Calculations on GaN [R3m] with PET-OMAD-S (machine-learned potential) yield an atomic volume of 11.4 Å^3/atom. When GaN (P63mc) is measured, the volume is 11.52 Å³/atom (diffraction).